First-principles data

Ti5WCo4 in P4/mmm, (110) surface, 8.5 Å film by HISS (remark: doubtful: it includes the strain energy of another functional's geometry) => surface energy 2.20 J m⁻²
tetragonal Al5CuIrNi3 in P4mm, (110)-oriented surface, 6.2 Å thick layer by r²SCAN => ⟨dNN⟩ 2.469 Å, separation of the film's two opposite outermost atomic planes 4.533 Å, shortest interatomic distance d_min 2.366 Å
triclinic Pt4Rb2S3Se3 in P1 by LAK (remark: doubtful: it includes the strain energy of another functional's geometry) => mixing energy relative to RbPt2Se3 and RbPt2S3 in the R-3m structure 3.872 meV atom⁻¹
MoO8VW2, (010)-oriented slab, around 10 Å in thickness, indices relative to the ordered structure's axes, outermost O exchanged for Se by r²SCAN (remark: doubtful) => work function Φ 4.77 eV
trigonal AgMg6Pt2 in P-3m1, (10-11)-oriented surface, 14.4 Å thick layer by r²SCAN => surface energy 0.90 J m⁻²
cubic CIn2Y6 in Fm-3m, (111)-oriented surface, 11.2 Å thick layer by r²SCAN => calculated bandgap energy 0.00 eV
tetragonal CaCl2I2Rb2 in I4/mmm, (100)-oriented surface, 10.6 Å thick layer by PET-MAD-S 1.6 (machine-learned potential) => surface energy 0.21 J m⁻²
triclinic La3ScTe6Y2 in P-1, S at the Te position (next to 3 La, 1 Sc and 2 Y), on 1 of 18 sublattice sites by r²SCAN => ΔE_sub -1.26 eV
Nb5Ni4P4 in P-1, Sb substituting for P, 1 in 8 by r²SCAN => unit-cell parameter a 3.561 Å, lattice constant b 7.322 Å, lattice constant c 7.302 Å, ⟨dNN⟩ (dopant site, 3-fold coordination) 2.403 Å, change in average atomic volume 3.426 %
chalcopyrite AgAlS2 in I-42d, Rh at the Al position, on 1 of 8 sublattice sites by OFR2 (remark: doubtful: it includes the strain energy of another functional's geometry) => ΔE_sub 3.84 eV
orthorhombic MgPd2 in Pnma, (001)-oriented surface, 12.2 Å thick layer by GGA-PBEsol => surface energy 1.59 J m⁻²
hexagonal perovskite Cl3CoRb, (11-20)-oriented surface, 13.8 Å thick layer by HISS (remark: doubtful: this k-mesh is coarse for a metal) => electron affinity (EA) 2.91 eV
monoclinic Cu5Pt7 in C2/m by GGA-PBEsol => calculated bandgap energy 0.00 eV
trigonal AgMg3Zn8 in P3m1, neutral Zn vacancy (site 2 of 4), simulation box of 36 atoms by r²SCAN => maximum host-atom displacement Δr_max 0.119 Å
tetragonal MgRu2Sc3 in P4/mmm, (110)-oriented surface, 9.1 Å thick layer by DFT-LDA (remark: doubtful: it includes the strain energy of another functional's geometry) => surface energy 1.76 J m⁻²
chalcopyrite ZnGeP2 in I-42d by MACE-MPA-0 (machine-learned potential) => B0 75 GPa [observed: bulk modulus 79 GPa (energy-dispersive x-ray diffraction in a diamond anvil cell)]
orthorhombic Al10Co3NiTi2 in Amm2 by GGA-PBEsol => electronic DOS in a window of about ±0.4 eV centered on the Fermi energy 0.459 states/eV per atom, highest Gamma-point phonon wavenumber of the calculated cell 427.4 cm^-1, mixing energy relative to TiNi2Al5 and TiCo2Al5 in the I4/mmm structure -0.913 meV atom⁻¹
trigonal CN2Nb2Ta in P3m1, Se at the C position (site 1 of 2), on 1 of 8 sublattice sites by GGA-PBEsol => ΔE_sub 4.27 eV
MgRhCo2C in P4/mmm, neutral Rh vacancy, 30-atom cell by GGA-PBEsol => mean outward NN displacement Δr around the defect -0.179 Å, maximum host-atom displacement Δr_max 0.228 Å
rhombohedral Ga3Rh4Sc in R-3m, neutral Sc-on-Rh antisite (14-fold site), simulation box of 32 atoms by r2SCAN+SOC => electronic DOS in a window of about ±0.4 eV centered on the Fermi energy 0.359 states/eV per atom
trigonal Cd7HgSe8 in P3m1, Sb at the Se position (site 4 of 8), on 1 of 24 sublattice sites by r²SCAN => unit-cell parameter a 4.344 Å, lattice constant c 28.54 Å, ⟨dNN⟩ (dopant site, 4-fold coordination) 2.730 Å, change in average atomic volume 0.683 %
Cs2YbBr4 in I4/mmm by GGA-PBEsol => single-crystal elastic constant C33 33.51 GPa, single-crystal elastic constant C44 3.71 GPa, highest Gamma-point phonon wavenumber of the calculated cell 172.6 cm^-1, Poisson's ratio (Voigt–Reuss–Hill average) 0.310, longitudinal sound velocity vl (polycrystalline) 2.468 km s⁻¹, transverse wave speed cT in a polycrystalline solid 1.295 km s⁻¹
rhombohedral AlCoCu2 in R3m, (11-20)-oriented surface, 5.2 Å thick layer by GGA-PBEsol => surface energy 1.80 J m⁻²
SrBiO3 in C2/m by HSE => mean atomic volume 15.5 A^3/atom [observed: SrBiO3 (P21/c): volume 15.38 Å³/atom (diffraction)]
tetragonal AgAuInPd in I-4m2, (100)-oriented surface, 10.4 Å thick layer by r²SCAN => ⟨dNN⟩ 2.809 Å, separation of the film's two opposite outermost atomic planes 8.845 Å, shortest interatomic distance d_min 2.756 Å
rhombohedral HfNZr2 in R-3m, (11-20)-oriented surface, 8.0 Å thick layer by r²SCAN => electronic DOS in a window of about ±0.2 eV centered on the Fermi energy 0.985 states/eV per atom
trigonal In3Pt2 in P-3m1, Hf at the In position (11-fold site), 11.1% Hf doping by r²SCAN => electronic DOS in a window of about ±0.4 eV centered on the Fermi energy 0.253 states/eV per atom
rhombohedral SiTi5 in R32, (10-10)-oriented surface, 8.6 Å thick layer by r²SCAN => electronic DOS in a window of about ±0.2 eV centered on the Fermi energy 1.086 states/eV per atom
scheelite-type CrO4Sr, vanadium at the Cr position, on 1 of 4 sublattice sites by r2SCAN+rVV10 => ΔE_sub -0.11 eV
monoclinic BrCoSe in C2/m, free-standing 2D crystal, N = 4 layers by HSE => calculated minimum direct energy gap 2.059 eV
CoAlF6 in R-3, Hg substituting for Al, 1 in 4 by r2SCAN+rVV10 (remark: doubtful: the run may have ended in a false, metastable or unconverged electronic or spin state) => electronic DOS in a window of about ±0.4 eV centered on the Fermi energy 0.274 states/eV per atom, spin polarization near the Fermi level -58.72 %, highest spin magnetic moment among all atomic sites 3.328 μ_B
tetragonal Al4CuLa2Rh3 in P-4m2, Ni at the Cu position, on 1 of 4 sublattice sites by GGA-PBEsol => electronic DOS in a window of about ±0.4 eV centered on the Fermi energy 0.728 states/eV per atom